Ba0.9Ca0.1MoO4 (space group No. 88), random-alloy phase
functional: r²SCAN
energy of formation: -2.75 eV per atom

Ni0.5Mg0.5WO4 (space group No. 13), random-alloy phase
functional: r2SCAN+U
energy of formation: -2.27 eV per atom

Y0.933Ni0.067N (space group No. 225), random-alloy phase
functional: r²SCAN
energy of formation: -1.74 eV per atom

BaSi0.625Ge0.375O3 (space group No. 19), random-alloy phase
functional: r²SCAN
energy of formation: -2.95 eV per atom

Al2.533Sb1.467C3 (space group No. 166), random-alloy phase
functional: r²SCAN
remark: The cell didn't keep the structure that is given, since its atoms moved up to 1.2 Å from their sites, so its values are those of a distorted form
energy of formation: 0.44 eV per atom

Hf2Ge0.5Si0.5 (space group No. 140), random-alloy phase
functional: r²SCAN
energy of formation: -0.75 eV per atom

Pb0.867Ru0.133Te (space group Fm-3m), random alloy
functional: r2SCAN+rVV10
energy of formation: -0.32 eV per atom

monoclinic ScPu2Br6 (space group No. 12)
functional: r2SCAN+rVV10
energy of formation: -1.77 eV per atom

(Ga0.75Rh0.25)2Se3 (space group No. 9), random-alloy phase
functional: r²SCAN
remark: The cell didn't keep the structure that is given, since its atoms moved up to 1.0 Å from their sites, so its values are those of a distorted form
energy of formation: -0.50 eV per atom

monoclinic Au4SnBi5 (space group No. 12)
functional: r2SCAN+rVV10
energy of formation: 0.05 eV per atom

monoclinic LuPS4 (lutetium thiophosphate) (space group No. 14)
functional: r2SCAN+rVV10
energy of formation: -1.17 eV per atom

Hf0.75Cr0.25O2 (space group P21/c), random alloy
functional: r²SCAN
energy of formation: -3.30 eV per atom

Sr2V0.5Fe0.5O4 (space group No. 139), random-alloy phase
functional: r2SCAN+U
energy of formation: -2.81 eV per atom

hexagonal MgRh6As4 (space group No. 187)
functional: r²SCAN
energy of formation: -0.57 eV per atom

Cu2CdSiSe2S2 (space group No. 31), random-alloy phase
functional: r²SCAN
energy of formation: -0.55 eV per atom

Zr2Si0.5Ni0.5 (space group I4/mcm), random alloy
functional: r²SCAN
energy of formation: -0.52 eV per atom

MgTi0.875Ge0.125O3 (space group R-3), random alloy
functional: r²SCAN
energy of formation: -3.12 eV per atom

Ag3AsO4 (space group P-43n)
functional: r²SCAN
energy of formation: -0.75 eV per atom
measured: formation enthalpy -634 kJ/mol (powder, 298 K, tabulated standard enthalpy)

triclinic PuSe2Br2 (space group No. 2)
functional: r2SCAN+rVV10
energy of formation: -1.33 eV per atom

Zr5Si1.5Ga1.5 (space group No. 193), random-alloy phase
functional: r²SCAN
energy of formation: -0.73 eV per atom

orthorhombic NbNiTe5 (space group No. 63)
functional: r2SCAN+rVV10
energy of formation: -0.38 eV per atom

Ba0.5Ca0.5Al4 (space group No. 139), random-alloy phase
functional: r²SCAN
energy of formation: -0.24 eV per atom

GeSnTe (48.9% Ge) (space group No. 225), random-alloy phase
functional: r2SCAN+rVV10
remark: The cell didn't keep the structure that is given, since the atoms of one kind of site moved 0.14 Å together, so its values are those of a distorted form
energy of formation: -0.15 eV per atom

GeSSe (25% Se) (space group No. 62), random-alloy phase
functional: r2SCAN+rVV10
energy of formation: -0.26 eV per atom